Simulation summary

Q: What does vdW-DF-C09 give for Na2CdBr2Cl2 (space group Cmmm)?
A: The average volume per atom is 26.0 Å^3/atom.

Q: What does r²SCAN give for Fr2HgF2Cl2 (space group I4/mmm)?
A: The average volume per atom is 29.1 Å^3/atom.

Q: What does PBEsol give for ordered AgCNTe₀.₇₅S₀.₂₅ (space group Pm, no. 6)?
A: The average volume per atom is 24.0 Å^3/atom.

In the lab, CsPbI3 (Pnma) shows a volume of 44.39 Å³/atom (293 K, diffraction).
Task: estimate the PBEsol result for black orthorhombic cesium lead triiodide.
Answer: average volume per atom 43.8 Å^3/atom

Experiment gives Hf3N4 (I-43d) a volume of 10.75 Å³/atom (diffraction).
Task: estimate the HSE06 result for Hf₃N₄ (hafnium(IV) nitride) (space group R3̄m, no. 166).
Answer: average volume per atom 12.0 Å^3/atom

Measurements on ScRh3 (Pm-3m) find a volume of 14.83 Å³/atom (diffraction).
Q: What does PBEsol give for ScRh₃ (space group Pm3̄m, no. 221)?
A: The average volume per atom is 14.5 Å^3/atom.

Task: estimate the PBEsol result for Ta₅Mo₂ (space group C2/m, no. 12).
Answer: average volume per atom 16.9 Å^3/atom

Q: What does r²SCAN give for GaBi (space group P2/m)?
A: The average volume per atom is 26.1 Å^3/atom.